r2SCAN+rVV10 gives P42/mnm TaO2(101) on P63/mmc CuAlO2(11-20), fit 2 (remark: this method failed a lab check: work of separation) a work of separation (WoS) of 1.67 J m-2.
r2SCAN+rVV10 with HSE06 band edges predicts that the Ru(0001)/Al-terminated LiAlO2(101) interface has a barrier height ΦBn of 3.44 eV.
r2SCAN+rVV10 predicts that InP(110) with a Cs2ZrCl6(110) overlayer has a work of separation (WoS) of 0.134 J m-2, a minimum atom–atom distance between film and substrate of 3.02 Å and a dipole-induced potential shift at the interface of -0.361 eV.
r2SCAN+rVV10 with HSE06 band edges gives the Si3Ge(112) [diamond structure (110)]/SrN2O6(110) interface, fit 2 a valence band step from SrN2O6 to Si3Ge of 4.76 eV and a conduction band step from SrN2O6 to Si3Ge of -0.198 eV.
r2SCAN+rVV10 with HSE06 band edges gives the BAs(110)/LaLuO3(001) interface, fit 2 a valence band step from LaLuO3 to BAs of 3.64 eV and a conduction band step from LaLuO3 to BAs of -1.16 eV.
r2SCAN+rVV10 gives Cmcm NiB(010) on Fm-3m GeTe(100) a minimum atom–atom distance between film and substrate of 2.41 Å and a dipole-induced potential shift at the interface of 0.874 eV.
Experiment gives CdSe2O5 (C2/c) a volume of 14.89 Å³/atom (298 K, diffraction). r2SCAN+rVV10 gives monoclinic CdSe2O5 in C2/c, #15 an atomic volume of 14.7 Å³/atom.
r2SCAN+rVV10 gives Cu(100) with a TaSe3(001) overlayer, fit 3 a work of separation (WoS) of 1.47 J m-2, a minimum atom–atom distance between film and substrate of 2.35 Å and a contact potential difference of 0.958 eV.
r2SCAN+rVV10 with HSE06 band edges predicts that an Ag(100) contact on Pr2O2Se(01-11) (remark: this method failed a lab check: a barrier's change between two metals on one substrate; 4f levels left out) has a barrier height ΦBn of 1.10 eV and a barrier height ΦBp of 1.90 eV.
r2SCAN+rVV10 gives Im-3m Ra(110) on I4/mcm Ta5Ge3(110) a work of separation (WoS) of 1.85 J m-2, a minimum atom–atom distance between film and substrate of 3.21 Å and a contact potential difference of -2.39 eV.
r2SCAN+rVV10 with HSE06 band edges predicts that Sb2Te3 on BiOBr has a conduction band step from BiOBr to Sb2Te3 of 0.390 eV.
r2SCAN+rVV10 predicts that IrGe4(10-10) with a Pt2Si(100) overlayer has a work of separation (WoS) of 2.62 J m-2, a minimum atom–atom distance between film and substrate of 2.43 Å and a contact potential difference of 0.635 eV.